First-principles data

Crystal; Symmetry; Case; Method; Remark; Result; measured
rock-salt HfN; Fm-3m; +2% uniaxial strain along [001]; DFT (PBEsol); -; volume 11.6 Å^3/atom; unstrained HfN (Fm-3m): volume 11.53 Å³/atom (diffraction)
cubic Li3AuO; #221; -; DFT (PBEsol); -; volume 11.9 Å^3/atom; -
trigonal K2PtC2; #164; -; DFT (PBEsol); -; "elastic stiffness c33 363.1 GPa; elastic stiffness c44 6.10 GPa; Hill-averaged Poisson ratio 0.301"; -
wurtzite beryllium oxide; -; -; DFT (PBEsol); -; bulk modulus B_0 217 GPa; bulk modulus 240 GPa
β-Li3N; P63/mmc; -; DFT (PBEsol); -; wavenumber of the lowest-lying optical phonon at the Brillouin zone centre (negative if imaginary) 231.2 cm⁻¹; -
HgF2; Fm-3m; at 1.5 GPa; DFT (PBEsol); without LO-TO splitting; highest optical phonon frequency at Γ 246 cm⁻¹; -
tetragonal HfZr2NbN4; #119; -; r2SCAN meta-GGA; -; volume 11.6 Å^3/atom; -
zinc-blende BP; F-43m; at 6 GPa; PET-MAD-S 1.6 (machine-learned potential); -; volume 11.3 Å^3/atom; BP (F-43m) at ambient pressure: volume 11.77 Å³/atom (diffraction)
VMn; Pm-3m; -; r2SCAN meta-GGA; without LO-TO splitting; highest optical phonon frequency at Γ 270 cm⁻¹; -
half-Heusler TiNiSb; -; -; DFT (PBEsol); -; volume 16.9 Å^3/atom; volume 16.87 Å³/atom (diffraction)
hexagonal CuRu3; #187; -; DFT (PBEsol); -; "elastic stiffness c13 158.8 GPa; elastic stiffness c33 467.3 GPa; elastic stiffness c44 97.80 GPa; free-carrier plasma energy averaged over all directions 6.674 eV; intraband plasma frequency ω_p (E ∥ ab) 7.279 eV; intraband plasma energy for polarisation parallel to the c axis 5.259 eV"; -
trigonal WVC2; #164; -; DFT (PBEsol); -; Θ_D (elastic) 693.9 K; -
In2AlN3; P-3m1; -; HSE06 hybrid DFT; -; calculated E_gap 2.27 eV; -
tetragonal Ti2RuCu; #99; -; r2SCAN meta-GGA; -; "avg. Fermi velocity v_F 2.852 10⁵ m/s; free-carrier plasma energy averaged over all directions 4.104 eV; intraband plasma frequency ω_p (E ∥ ab) 3.940 eV; intraband plasma energy for polarisation parallel to the c axis 4.414 eV; directionally averaged resistivity–mean free path product 10.22 10⁻¹⁶ Ω m²; (ρλ)_ab 10.70 10⁻¹⁶ Ω m²"; -
Cu3Au-type PtCu3; -; uniaxial ε_[001] = +2.4%, ε_⊥ = 0; DFT (PBEsol); -; "near-Fermi-level density of states (DOS, window half-width ≈ 0.2 eV) 0.454 states/eV per atom; avg. Fermi velocity v_F 5.088 10⁵ m/s; free-carrier plasma energy averaged over all directions 6.518 eV; intraband plasma frequency ω_p (E ∥ ab) 6.567 eV; intraband plasma energy for polarisation parallel to the c axis 6.418 eV; directionally averaged resistivity–mean free path product 8.715 10⁻¹⁶ Ω m²"; -
bcc Sn; Im-3m; -; DFT-LDA; -; volume 26.2 Å^3/atom; Sn (I41/amd): volume 27.06 Å³/atom (298 K, diffraction)